formula; symmetry; expt.; functional; result
delta-YH2; Fm-3m; a = 5.205 Å; r²SCAN+D4; unit-cell edge length a 5.179 Å
cotunnite (PbCl2); Pnma, No. 62; a = 7.608, b = 4.525, c = 9.03 Å (on the paper's own axes); PBE; "unit-cell edge length a 7.801 Å; lattice parameter c 9.475 Å"
KLuW2O8; C2/c; a = 10.576, b = 10.214, c = 7.487 Å (single crystal, single-crystal X-ray diffraction, on the paper's own axes); PBE0; "unit-cell edge length a 10.705 Å; b-axis length 10.285 Å; lattice parameter c 7.499 Å; lattice parameter β 131.06 degrees"
xenotime-type ScPO4; -; a = 6.573, c = 5.792 Å (powder X-ray diffraction); revPBE; "unit-cell edge length a 6.744 Å; lattice parameter c 5.839 Å"
CaFeSi2O6; C2/c; a = 9.843, b = 9.007, c = 5.24 Å (1.4 K, powder neutron diffraction, on the paper's own axes); optB88-vdW; "unit-cell edge length a 9.973 Å; b-axis length 8.890 Å; lattice parameter c 5.211 Å; lattice parameter β 103.56 degrees"
K2PdSe10; Pbam; -; HSEsol; "unit-cell edge length a 8.319 Å; b-axis length 16.414 Å; lattice parameter c 10.978 Å"
γ'-MoC; -; a = 2.932, c = 10.97 Å (γ′, hexagonal, x-ray diffraction); r²SCAN+D3; "unit-cell edge length a 3.005 Å; lattice parameter c 10.587 Å"
Hg7InS6Cl5; P-1, No. 2; -; HSE06; "unit-cell edge length a 7.621 Å; b-axis length 10.908 Å; lattice parameter c 14.108 Å; α 110.27 degrees; lattice parameter β 106.94 degrees; unit-cell parameter γ 91.23 degrees"
CsTa3O6(SeO3)2; P-3m1, No. 164; a = 5.515, c = 10.571 Å (293 K, diffraction); PBE; "unit-cell edge length a 5.592 Å; lattice parameter c 10.998 Å"
YAg2; I4/mmm, No. 139; a = 3.701, c = 9.201 Å (MoSi2 type); LAK; "unit-cell edge length a 3.802 Å; lattice parameter c 9.551 Å"
magnetoplumbite (PbFe12O19); -; a = 5.889, c = 23.11 Å (magnetoplumbite); LDA; "unit-cell edge length a 5.472 Å; lattice parameter c 21.881 Å"
cubic CdF2; -; a = 5.4 Å (fluorite, 298 K); vdW-DF3-opt2; unit-cell edge length a 5.411 Å
In4Te3; Pnnm, No. 58; a = 12.749 Å (single crystal, single-crystal X-ray diffraction, on the paper's own axes); SCAN; "unit-cell edge length a 12.915 Å; b-axis length 16.030 Å; lattice parameter c 4.443 Å"
InNbO4; P2/c; a = 4.836, b = 5.771, c = 5.144 Å (powder X-ray diffraction, on the paper's own axes); r²SCAN+rVV10; "unit-cell edge length a 4.849 Å; b-axis length 5.775 Å; lattice parameter c 5.140 Å; lattice parameter β 91.01 degrees"
Cu; -; a = 3.616 Å (fcc); r²SCAN+D3; unit-cell edge length a 3.548 Å
Fe2P-type Pt2Ge; P-62m, No. 189; a = 6.67, c = 3.52 Å (C22); HSE06; "unit-cell edge length a 6.693 Å; lattice parameter c 3.549 Å"
ZrSnS3; Pnma, No. 62; a = 9.188, b = 3.717, c = 13.839 Å (diffraction, on the paper's own axes); HSE06+D3; "unit-cell edge length a 9.026 Å; b-axis length 3.688 Å; lattice parameter c 13.545 Å"
LuCoC2; Amm2, No. 38; a = 3.421, b = 4.488, c = 5.989 Å (295 K, powder X-ray diffraction, on the paper's own axes); vdW-DF2; "unit-cell edge length a 3.535 Å; b-axis length 4.529 Å; lattice parameter c 6.121 Å"
LiSn2As2; R-3m, No. 166; -; r2SCAN; "unit-cell edge length a 4.003 Å; lattice parameter c 25.766 Å"
AlAs; -; a = 5.661 Å (zincblende, 298 K); LDA; unit-cell edge length a 5.629 Å
cubic SrTiO3; -; a = 3.904 Å (cubic perovskite, 300 K, X-ray diffraction); BEEF-vdW; unit-cell edge length a 3.949 Å
YCu2; Imma; a = 4.308, b = 6.891, c = 7.303 Å (diffraction, on the paper's own axes); PBE; "unit-cell edge length a 4.296 Å; b-axis length 6.849 Å; lattice parameter c 7.364 Å"
Pt2B; P63/mmc; -; rev-vdW-DF2; "unit-cell edge length a 2.928 Å; lattice parameter c 10.378 Å"
TaPt3; P21/m, No. 11; -; B3LYP; "unit-cell edge length a 4.961 Å; b-axis length 5.632 Å; lattice parameter c 9.444 Å; lattice parameter β 100.76 degrees"
bytízite (Cu3SbSe3); -; a = 7.987, b = 10.614, c = 6.837 Å (diffraction, on the paper's own axes); r2SCAN; "unit-cell edge length a 8.018 Å; b-axis length 10.608 Å; lattice parameter c 6.838 Å"
eulytine (Bi4Si3O12); -; a = 10.3 Å (eulytite, neutron diffraction); PBE0; unit-cell edge length a 10.352 Å
In4(P2S6)3; P21/c, No. 14; -; rVV10; "unit-cell edge length a 6.852 Å; b-axis length 10.675 Å; lattice parameter c 18.485 Å; lattice parameter β 107.73 degrees"
sulvanite Cu3NbS4; -; a = 5.501 Å (powder XRD); LDA; unit-cell edge length a 5.349 Å
VOCl; Pmmn, No. 59; a = 3.295 Å (powder X-ray Rietveld refinement, on the paper's own axes); HSE06; "unit-cell edge length a 3.303 Å; b-axis length 3.758 Å; lattice parameter c 8.960 Å"
ZrS3; P21/m, No. 11; a = 5.12, b = 3.62, c = 8.98 Å (powder X-ray diffraction, on the paper's own axes); PBE+D3; "unit-cell edge length a 5.085 Å; b-axis length 3.609 Å; lattice parameter c 8.899 Å; lattice parameter β 97.04 degrees"
half-Heusler LiZnP; -; a = 5.76 Å (filled zincblende); r²SCAN+rVV10; unit-cell edge length a 5.687 Å
bcc Fe; -; a = 2.866 Å (bcc, powder XRD); HSEsol; unit-cell edge length a 2.876 Å